Crystal & Symmetry & Case & Functional & Remark & Result & lab value \\
\hline
Ca3MgO4 & No. 47 & - & PBE0 & - & calculated widest DOS gap near the Fermi level EF 6.353 eV; calculated highest occupied to lowest unoccupied eigenvalue gap 6.353 eV & - \\
In3Ga4AsSb6 & No. 1 & As_Ga[0] defect (site 1 of 4), supercell of 28 atoms & DFT-HSE06 & - & calculated widest DOS gap near the Fermi level EF 0.351 eV; calculated highest occupied to lowest unoccupied eigenvalue gap 0.351 eV & - \\
Cu2CrGaO4 & No. 12 & Mg_Cu defect, 1 in every 8 substituted & DFT-HSE06 & - & calculated widest DOS gap near the Fermi level EF 1.920 eV; calculated highest occupied to lowest unoccupied eigenvalue gap 0.318 eV; net spin magnetic moment per cell 1 μ_B; maximum local spin moment 2.628 μ_B & CuGa0.5Cr0.5O2 (alloy, rhombohedral delafossite, R-3m): optical gap = 3.13 eV (film, 300 K, UV-Vis transmittance) \\
Ba3W2O9 & No. 167 & Zn_W defect, 1 in every 4 substituted & AK13 & - & calculated widest DOS gap near the Fermi level EF 2.492 eV; calculated highest occupied to lowest unoccupied eigenvalue gap 0.000 eV & - \\
AgBiCr2O8 & No. 82 & W_Cr defect (site 1 of 2), 1 in every 8 substituted & DFT-HSE06 & - & calculated widest DOS gap near the Fermi level EF 2.535 eV; calculated highest occupied to lowest unoccupied eigenvalue gap 2.535 eV & - \\
CsGdS2 & No. 166 & Gd_i[0] defect, supercell of 28 atoms & HISS & - & calculated widest DOS gap near the Fermi level EF 2.734 eV; calculated highest occupied to lowest unoccupied eigenvalue gap 0.202 eV; net spin magnetic moment per cell 59 μ_B; maximum local spin moment 7.564 μ_B & - \\
MgCd3SeTe3 & No. 160 & - & HSEsol & - & calculated widest DOS gap near the Fermi level EF 1.501 eV; calculated highest occupied to lowest unoccupied eigenvalue gap 1.501 eV & - \\
Na2NiFeF7 & Imma & Co substituting for Ni, 1 in 4 & HSEsol & not the ground state; doubtful & calculated widest DOS gap near the Fermi level EF 2.302 eV & - \\
K4RhO5 & No. 79 & - & DFT-HSE06 & - & calculated widest DOS gap near the Fermi level EF 2.069 eV; calculated highest occupied to lowest unoccupied eigenvalue gap 2.069 eV; maximum local spin moment 1.313 μ_B & - \\
In5Al2P7 & P1 & Si substituting for In (site 2 of 5), 1 in 10 & DFT-HSE06 & - & calculated widest DOS gap near the Fermi level EF 1.967 eV; calculated highest occupied to lowest unoccupied eigenvalue gap 0.000 eV & - \\
Al8P7As & Amm2 & neutral P vacancy (site 2 of 5), 32-atom cell & DFT-PBEsol & doubtful & calculated widest DOS gap near the Fermi level EF 0.842 eV & - \\
Na3LaCl6 & No. 148 & Na_i[0] defect, supercell of 30 atoms & DFT-HSE06 & - & calculated widest DOS gap near the Fermi level EF 5.785 eV; calculated highest occupied to lowest unoccupied eigenvalue gap 0.000 eV; net spin magnetic moment per cell 1 μ_B; maximum local spin moment 0.279 μ_B & - \\
Cs3As2Cl9 & No. 164 & - & AM05 & - & calculated widest DOS gap near the Fermi level EF 2.558 eV; calculated highest occupied to lowest unoccupied eigenvalue gap 2.558 eV & - \\
chalcopyrite CuBSe2 & - & In_Cu defect, 1 in every 10 substituted & RS-DDH & - & calculated widest DOS gap near the Fermi level EF 1.097 eV; calculated highest occupied to lowest unoccupied eigenvalue gap 0.868 eV & - \\
Hf2PtS6 & No. 164 & - & r2SCAN+D3(BJ) & - & calculated widest DOS gap near the Fermi level EF 1.030 eV; calculated highest occupied to lowest unoccupied eigenvalue gap 1.030 eV & - \\
NaH3O2 & Pbca & neutral O vacancy (3-fold site), 48-atom cell & LC-ωPBE & - & calculated widest DOS gap near the Fermi level EF 11.50 eV; calculated highest occupied to lowest unoccupied eigenvalue gap 11.50 eV & - \\
chalcopyrite CdGeP2 & I-42d & Pt substituting for Cd, 1 in 10 & DFT-HSE06 & - & calculated widest DOS gap near the Fermi level EF 0.953 eV; calculated highest occupied to lowest unoccupied eigenvalue gap 0.953 eV & undoped CdGeP2 (I-42d): band gap = 1.8 eV \\
MgZn2S3 & P63mc & neutral Mg interstitial, 36-atom cell & DFT-HSE06 & doubtful & calculated widest DOS gap near the Fermi level EF 1.537 eV & - \\
rhombohedral BiAlO3 & R3c & Nb substituting for Bi, 1 in 8 & TASK & - & calculated widest DOS gap near the Fermi level EF 2.804 eV & - \\
pyrite-type tin(IV) oxide & No. 205 & Si_O defect, 1 in every 16 substituted & MGGAC & - & calculated widest DOS gap near the Fermi level EF 1.102 eV; calculated highest occupied to lowest unoccupied eigenvalue gap 0.877 eV & undoped SnO2 (tetragonal, P42/mnm): band gap = 3.6 eV \\
dicalcium nitride hydride & No. 227 & V_N[0] defect, supercell of 32 atoms & PBEsol0 & - & calculated widest DOS gap near the Fermi level EF 1.131 eV; calculated highest occupied to lowest unoccupied eigenvalue gap 0.000 eV & - \\
InGa3P2As2 & P-4m2 & - & WC & - & calculated widest DOS gap near the Fermi level EF 0.580 eV; calculated highest occupied to lowest unoccupied eigenvalue gap 0.580 eV & - \\
CdGeTeO6 & P312 & neutral Cd interstitial, 27-atom cell & DFT-PBEsol & - & calculated widest DOS gap near the Fermi level EF 0.851 eV; calculated highest occupied to lowest unoccupied eigenvalue gap 0.607 eV & - \\
FrCuCl3 & No. 15 & V_Cu[0] defect, supercell of 30 atoms & DFT-r2SCAN & - & calculated widest DOS gap near the Fermi level EF 3.725 eV; calculated highest occupied to lowest unoccupied eigenvalue gap 0.034 eV & - \\
InAl4P4Sb & No. 160 & - & DFT-HSE06 & - & calculated widest DOS gap near the Fermi level EF 0.926 eV; calculated highest occupied to lowest unoccupied eigenvalue gap 0.926 eV & - \\
Ga4Al2PAs5 & Pm & neutral As vacancy (site 5 of 5), 24-atom cell & DD-RSH-CAM & doubtful: the moment doesn't fit the electron count, so bands are partly filled on this k-mesh & calculated widest DOS gap near the Fermi level EF 0.358 eV; calculated highest occupied to lowest unoccupied eigenvalue gap 0.000 eV; net spin magnetic moment per cell 0.750 μ_B; maximum local spin moment 0.067 μ_B & - \\
Cu2WO5 & No. 12 & S_O defect (4-fold site), 1 in every 20 substituted & HSE12 & doubtful & calculated widest DOS gap near the Fermi level EF 3.204 eV & - \\
defect chalcopyrite zinc selenogallate & No. 82 & - & DFT-HSE06 & - & calculated widest DOS gap near the Fermi level EF 2.489 eV; calculated highest occupied to lowest unoccupied eigenvalue gap 2.489 eV & band gap = 2.2 eV (defect chalcopyrite, 298 K, approximate) \\
1T-platinum disulphide & - & - & DFT (LDA) & - & calculated widest DOS gap near the Fermi level EF 0.468 eV; calculated highest occupied to lowest unoccupied eigenvalue gap 0.468 eV & band gap = 0.95 eV \\
Ca2Bi2Se5 & No. 164 & - & PBEsol+D3(BJ) & - & calculated widest DOS gap near the Fermi level EF 0.915 eV; calculated highest occupied to lowest unoccupied eigenvalue gap 0.915 eV & - \\
arsenic(II) sulfide & No. 19 & S_i[0] defect, supercell of 32 atoms & HSE06+D3(BJ) & - & calculated widest DOS gap near the Fermi level EF 2.114 eV; calculated highest occupied to lowest unoccupied eigenvalue gap 2.114 eV & undoped AsS (realgar, P21/c): band gap = 2.5 eV \\
tetradymite-type Sb2SeTe2 & - & Ge_Te defect, 1 in every 14 substituted & optB86b-vdW & - & calculated widest DOS gap near the Fermi level EF 0.247 eV & undoped Sb2SeTe2 (R-3m): band gap = 0.34 eV (296 K, optical transmission) \\